Calculated properties

According to BLYP, TiSiO4 [F-43m] has an effective mass of electrons of 3.86 m_e. According to DFT (PBEsol), RuCoNiSi6 [P3m1] (at 4.5 GPa) has a volume strain εV of -2.367 %. At the r2SCAN meta-GGA level, LiNbS3 [R3c] (-1.5% (0001) biaxial strain) shows an orientationally averaged effective hole mass (harmonic average) of 0.744 m_e, an E_strain of 2.689 meV per atom and a ⟨σ∥⟩ (tension positive) of -1.490 GPa. According to WC, wurtzite lithium fluoride (+1% (0001) biaxial strain) has a volume of 10.1 Å^3/atom. In the lab, unstrained LiF (Fm-3m) shows a volume of 8.17 Å³/atom (diffraction). According to DFT (PBEsol), RuPdNi2Si4 [Pm] (uniaxially strained by +2.25% along [010], zero transverse strain) has a mean nearest-neighbour distance of 2.344 Å, a d_min(Ni–first shell) of 2.333 Å and a distance from nickel to the furthest atom in its first coordination sphere of 2.467 Å. At the DFT (PBEsol) level, Mn3Co3GaGe [P4mm] (-2% uniaxial strain along [001]) shows an a-axis lattice constant of 3.844 Å, a unit-cell parameter c of 6.158 Å, a ρ of 8.833 g/cm^3, a mean nearest-neighbour distance of 2.425 Å, a d_min(Co–first shell) of 2.415 Å and a distance from cobalt to the furthest atom in its first coordination sphere of 2.721 Å. At the SevenNet-l3i5 (machine-learned potential) level, Tl3Cu5O4 [C2] (remark: doubtful: it relaxed to a cell whose proportions differ from the given one's by over 8%) shows a volume of 18.3 Å^3/atom. At the MACE-MPA-0 (machine-learned potential) level, TiTaNb2Co8 [R3m] shows a volume of 12.7 Å^3/atom. At the DFT (PBEsol) level, LiNbO2S [Cc] (+2.25% (001) biaxial strain) shows a distance from niobium to the furthest atom in its first coordination sphere of 2.190 Å and a perpendicular strain ε⊥ along the (001) normal of -2.161 %. According to PBE+D3, orthorhombic perovskite magnesium metagermanate has an orientationally averaged effective hole mass (harmonic average) of 1.173 m_e. According to PET-OMat-S (machine-learned potential), VWN2 [Pmm2] has a volume of 9.5 Å^3/atom. According to SevenNet-l3i5 (machine-learned potential), RbCuScN2 [P-4m2] (uniaxially strained by +3% along [100], zero transverse strain) has an E_strain of 5.103 meV per atom and an applied uniaxial stress (σ > 0 for tension) of 2.825 GPa. At the SevenNet-l3i5 (machine-learned potential) level, LaTiAsO6 [P312] shows a Voigt–Reuss–Hill shear modulus of 52.98 GPa, an E_VRH of 140.6 GPa, an elastic constant C11 of 247.2 GPa, an elastic constant C12 of 117.2 GPa, an elastic constant C13 of 86.49 GPa and an elastic constant C33 of 175.4 GPa. According to rev-vdW-DF2, B2NP [P-6m2] has a volume of 12.3 Å^3/atom. At the DFT (PBEsol) level, zinc-blende aluminium phosphide (under uniaxial strain of -4.5% in the [110] direction) shows an E_strain of 17.14 meV per atom and an applied uniaxial stress (σ > 0 for tension) of -6.053 GPa. According to Stillinger-Weber (force field), Hg3S2Te [P3m1] has a Voigt–Reuss–Hill shear modulus of 17.56 GPa, an E_VRH of 47.69 GPa, an elastic constant C11 of 77.14 GPa, an elastic constant C12 of 43.34 GPa, an elastic constant C13 of 43.02 GPa and an elastic constant C33 of 90.27 GPa. According to RPBE, LiAgCo2O4 [C2/m] has a theoretical minimum direct band gap of 0.376 eV. At the WC level, BST50 [P4/mmm] shows a theoretical Eg of 1.82 eV. When Ba0.5Sr0.5TiO3 (alloy, Pm-3m) is measured, the optical gap is 3.96 eV (film). At the DFT (PBEsol) level, ordered Ge0.75Si0.25 [R-3m] (remark: doubtful: the gap is so narrow that the bands may be inverted) shows an effective mass of electrons of 0.03 m_e. At the MACE-MPA-0 (machine-learned potential) level, zinc-blende ZnS shows a volume of 20.2 Å^3/atom. Experiment gives it a volume of 19.78 Å³/atom (diffraction). According to DFT (PBE), VNbO4 [Cmmm] (at 16 GPa) has a magnetic moment per atom of 0.29 μ_B/atom. At the HSE06@PBE level, Pb2SeTe [P4mm] (+1% uniaxial strain along [001], other dimensions held) shows a theoretical minimum direct band gap of 0.817 eV. As measured, unstrained PbSe0.5Te0.5 (alloy, Fm-3m) has a band gap of 0.3 eV (300 K, optical gap). According to PBE+D3, a sheet of AlBSb2 has a mean 2D Young's modulus of 56.23 N/m. At the DFT (PBEsol) level, HfVN2F2 [Pm] shows an E_f of -1.99 eV atom⁻¹. At the DFT (PBE) level, ordered W0.5Mo0.5O3 [Pmm2] (+1% (010) biaxial strain) shows a distance from molybdenum to the furthest atom in its first coordination sphere of 1.930 Å and a perpendicular strain ε⊥ along the (010) normal of -0.352 %. At the revTPSS level, Li2MnCoAs2 [P-4m2] (-1.2% biaxial strain in the (001) plane) (remark: doubtful) shows a mean density of states in a window of roughly ±0.2 eV centred on EF of 0.463 states/eV per atom, a spin polarization ratio near the Fermi energy of 18.94 % and a largest local spin magnetic moment μ_spin of 2.895 μB. According to DFT (PBEsol), Heusler FeCo2In [Fm-3m] has a mean Fermi speed of 5.556 10⁵ m/s and a largest local spin magnetic moment μ_spin of 2.776 μB. At the DFT (PBEsol) level, cinnabar mercuric telluride [P3121] shows a bulk modulus of 32 GPa. Experimentally, HgTe (4-coordinated) has a bulk modulus of 42.3 GPa. At the CHGNet 0.3.0+D3(BJ) (machine-learned potential) level, ZrMoO5 [Pm] (+1% biaxial strain in the (010) plane) shows an E_strain of 2.243 meV per atom and a ⟨σ∥⟩ (tension positive) of 2.429 GPa. According to rev-vdW-DF2, SnPt2S6 [P-31m] has a volume of 20.9 Å^3/atom. According to PBE+U, BaRhFeO4 [Pmmn] has a largest local spin magnetic moment μ_spin of 4.260 μB. At the DFT-LDA level, Ga4Al2P3Sb3 [P-4m2] (on the lattice of Ga4Al2P3As3) shows an orientationally averaged effective hole mass (harmonic average) of 0.180 m_e.